Calculated properties

Ga5Al3N8 [P3m1] was studied in r2SCAN+SOC, where its energy of formation equals -1.01 eV per atom. Within PBEsol, CaMn2SbBi [P3m1, No. 156] is found to have a net moment of 0.00 μB per atom. In2GaTlSb4 [Pm, No. 6] was studied in PET-OMat-S (machine-learned potential) (remark: without LO-TO splitting), where its top optical phonon equals 184 cm⁻¹. Mg3PAs [Pmm2, No. 25] (ε_biax = -3% in the (010) plane) was studied in LDA, where its energy relative to the unstrained cell equals 14.39 meV/atom and its mean in-plane stress, positive in tension equals -3.537 GPa. Within RPBE, Hf3Zr4Sn [Pmm2, No. 25] (uniaxial [001] strain of +4.5%) is found to have a density of states within about 0.2 eV of the Fermi level of 0.994 states/eV per atom. HfTi2N3 [Immm, No. 71] (uniaxial [100] strain of -1.2%) was studied in PBE, where its lattice constant a equals 3.051 Å, its lattice constant b equals 4.366 Å, its lattice constant c equals 9.297 Å, its density equals 8.480 g/cm³, its mean distance to the nearest neighbour equals 2.142 Å and its shortest distance from Ti to its first shell of neighbours equals 2.121 Å. Within PBE, Pd2NiCd [Pmm2] (spins alternating (010) planes) (remark: doubtful) is found to have a density of states within about 0.4 eV of the Fermi level of 0.939 states/eV per atom. A nanosheet of In3Se2S was studied in PBE, where its electron affinity equals 4.57 eV. Within PBE, Fe2HfSi2 [Pbcm, No. 57] (ε_biax = -1.5% in the (100) plane) is found to have a volume of 12.8 Å³ per atom. rubidium bromide [P63/mmc, No. 194] was studied in PBEsol, where its energy relative to the rocksalt structure equals 50.15 meV/atom. Within MS2, a nanosheet of CaH2O2 (in the CdH2O2 lattice) is found to have a mean electron mass of 0.77 electron masses. GaNbC2 [P63mc, No. 186] was studied in PBEsol (remark: doubtful: the gap is so narrow that the bands may be inverted), where its hole mass (harmonic mean over directions) equals 0.705 m_e. Ba4Ti3O10 [Cmce, No. 64] was studied in PBEsol (remark: doubtful), where its hole mass (harmonic mean over directions) equals 1.626 m_e. stishovite (silica) (at a pressure of 2.5 GPa) was studied in GW (G0W0 from PBEsol), where its calculated smallest direct gap equals 8.335 eV. Experiment gives SiO2 (P42/mnm) at ambient pressure an optical gap of 8.75 eV (single crystal, 290 K, optical absorption threshold). β-Sn3N4 [P63/m] was studied in HSE06@PBE, where its calculated smallest direct gap equals 1.297 eV. Experiment gives Sn3N4 (γ, spinel, Fd-3m) a band gap of 1.55 eV. Within optB88-vdW, m-hafnium oxide is found to have a volume of 11.4 Å³ per atom. Measurements on it find a volume of 11.53 Å³/atom (diffraction). MgZn3O4 [R3m, No. 160] was studied in PBEsol, where its hole mass (harmonic mean over directions) equals 0.567 m_e. In3GaSbAs3 [Pm] was studied in LDA, where its lowest optical phonon at the zone centre (negative if imaginary) equals 27.59 cm⁻¹. Within PBEsol, AuNiS2 [R-3m, No. 166] is found to have a density of states within about 0.4 eV of the Fermi level of 0.565 states/eV per atom. TaNb2N3 [Cm, No. 8] (ε_biax = +1.5% in the (001) plane) was studied in PET-OMAD-S (machine-learned potential), where its volume equals 10.9 Å³ per atom. Pb2SSe [Amm2, No. 38] was studied in revPBE, where its calculated smallest direct gap equals 1.012 eV. In the lab, PbS0.5Se0.5 (alloy, Fm-3m) shows a band gap of 0.33 eV (300 K). Within PBEsol, a nanosheet of CdP2SnS6 is found to have an energy of formation of -0.38 eV per atom. Ga4Te2SeS [P3m1, No. 156] was studied in PBE+D3(BJ), where its calculated smallest direct gap equals 0.502 eV. Within PBEsol, hafnium germanate [Cmmm, No. 65] is found to have a mean electron mass of 0.32 electron masses.